HSEsol run on Mg2 S1 Se1 [#115] finished: computed least direct gap = 3.74 eV, computed band gap with spin-orbit coupling = 3.63 eV, density = 2.75 g/cm³, energy above competing phases = 55 meV/atom
r²SCAN run on Fe2AlB2 MAB phase finished: volume = 9.1 Å³ per atom [expt.: volume = 9.28 Å³/atom (diffraction)]
DFT-LDA run on Pd7 Zn3(001) slab [#123] finished: surface energy = 2.03 J/m²
r²SCAN run on Fe8 Hf1 Sb7 Ta6 [#146] finished: net magnetic moment = 0.00 μB per atom
r²SCAN run on pyrochlore yttrium iridate finished: density = 8.53 g/cm³, energy above competing phases = -26 meV/atom, cohesive energy = 6.16 eV/atom, states at Fermi level = 0.25 per eV per atom
r²SCAN run on C5 Li1 [#12] finished: volume = 8.3 Å³ per atom
HSE run on tetragonal barium acetylide [#139] finished: computed band gap = 2.82 eV
HSE run on Ga7 In1 Se11 [#1], temperature: 300 finished: lattice thermal conductivity along c at 300 K by the Boltzmann equation in HSE06 = 0.98 W/(m K)
HSE run on AgCuZn2Au2Si2Te8 [P2] finished: computed least direct gap = 1.06 eV
a constant relaxation time in r2SCAN with spin-orbit coupling run on Co1 Ge1 Te1 [#61], temperature: 600 finished: Seebeck coefficient without doping at 600 K = -3 μV/K
perturbation theory (r2SCAN) run on Zn2BiSb3 [P41], temperature: 600, bands: hse06, carriers: electrons, doping: 19 finished: electronic permittivity, as AMSET was given it = 14.1
r²SCAN run on Pd12O6BrCl11 [P21] finished: shear modulus = 13 GPa, Young's modulus = 36 GPa